Calculated properties

r²SCAN gives YGa3O6 (space group #137) a net magnetic moment μ of 0.00 μ_B/atom.

HSE predicts that LuScCl4 (space group #164) has a calculated minimum vertical gap between the valence and conduction bands of 1.47 eV.

r2SCAN+rVV10 gives Cs3AgAu2As2 (space group C2/m) a density ρ of 6.76 g/cm3, a formation energy ΔEcp relative to the most competing phases of -5 meV atom⁻¹ and a cohesive energy of the solid of 2.94 eV/atom.

HSEsol predicts that CsW2O2N3 (space group #150) has a calculated band gap of 3.27 eV.

r2SCAN+U predicts that NbW3O8 (space group #69) has a modulus of rigidity of 79 GPa and an elastic modulus of 214 GPa.

r2SCAN+rVV10 predicts that Cu2ZnAs2 (space group #113) has a density ρ of 6.67 g/cm3, a formation energy ΔEcp relative to the most competing phases of 115 meV atom⁻¹, a cohesive energy of the solid of 3.22 eV/atom and an electronic density of states at the Fermi level N(EF) of 0.50 per eV per atom.

r²SCAN gives Cs5Ge2TeS6(11-1) surface (space group #14) a surface formation energy of 0.16 J/m².

r²SCAN predicts that Li2CrNbO4 (space group #194) has a bulk modulus B of 153 GPa.

r²SCAN gives SmCr2Si2 (space group #139) an E_f of -0.57 eV/atom.

r²SCAN gives Ca2Bi2(PO4)3Cl (space group Cm) a net magnetic moment μ of 0.00 μ_B/atom.

r2SCAN+rVV10 predicts that Zr(CO3)2 (space group #14) has a calculated minimum vertical gap between the valence and conduction bands of 3.77 eV.

r2SCAN+U predicts that Ti5O8 (space group P1) has a bulk modulus B of 133 GPa.

r2SCAN+rVV10 gives Cd2AlAsS2 (space group #160) an elastic modulus of 62 GPa.

r²SCAN gives Bi6RhO12 (space group R-3) a density ρ of 9.11 g/cm3 and a cohesive energy of the solid of 3.93 eV/atom.

r²SCAN gives MgMnO2 (space group #166) a calculated band gap of 2.28 eV.

r²SCAN predicts that chalcopyrite AgGaS2(101) surface has a surface formation energy of 0.47 J/m².

r²SCAN predicts that LiTiO2 (space group Fd-3m) has an E_f of -2.83 eV/atom.

r²SCAN gives Sr4SiSe2 (space group #62) a density ρ of 3.87 g/cm3, a formation energy ΔEcp relative to the most competing phases of 125 meV atom⁻¹, a cohesive energy of the solid of 3.85 eV/atom and an electronic density of states at the Fermi level N(EF) of 0.04 per eV per atom.

r²SCAN predicts that Zr2TiN (space group Immm) has a calculated band gap of 0.00 eV.

r²SCAN gives Sr5As2S2 (space group #12) a net magnetic moment μ of 0.00 μ_B/atom.

r2SCAN+rVV10 predicts that RaAgSb (space group P63/mmc) has a bulk modulus B of 44 GPa.

r²SCAN gives NbPt3 (space group #221) an atomic volume of 15.7 Å³ per atom. As measured, NbPt3 (P21/m) has a volume of 15.35 Å³/atom (diffraction).

DD-r2SCANH with spin-orbit coupling gives HfZr3O8 (space group #2) an Eg^dir − Eg (DD-r2SCANH) of 0.06 eV.

r²SCAN predicts that PtCd4 (space group Im-3m) (no spin) has an E_f of -0.27 eV/atom.

r²SCAN gives NbRh2Pd (space group R-3m) a first-step sulfur uptake by weight of starting material of 1.6 %.

r2SCAN, harmonic predicts that Ru2O5 (space group #15) has a lowest zone-center optical phonon frequency from r2SCAN (imaginary modes shown as negative) of 125 cm⁻¹, a highest q = 0 phonon frequency from the analytic part of the r2SCAN dynamical matrix of 760 cm⁻¹, a DFT (r2SCAN) frequency of the lowest-lying period-doubling lattice mode (imaginary taken as negative) of 65 cm⁻¹, a max. imag. phonon freq. (r2SCAN, listed as negative, 0 if none) of 0 cm⁻¹, a highest phonon frequency calculated with r2SCAN of 768 cm⁻¹ and an average phonon frequency (r2SCAN) of 401 cm⁻¹.

PET-OMat, by classical dynamics at 300 K gives Sc3B4C (space group #12) (temperature: 2400) an αL(300 K) from MD with a universal MLIP of 10.1 10⁻⁶/K.

r2SCAN+rVV10 predicts that Y2Mg4C3Se (space group #164) has an E_f of -0.50 eV/atom.

r²SCAN predicts that CuAsF6 (space group R-3) has a bulk modulus B of 18 GPa.

r2SCAN+rVV10 gives CuInZrTe4 (space group #7) a calculated minimum vertical gap between the valence and conduction bands of 0.32 eV.

r²SCAN gives L21 Co2MnGa an atomic volume of 11.4 Å³ per atom.

r²SCAN gives the (331) surface of Ir2FeAl (space group Fm-3m) a work function φ of 4.94 eV.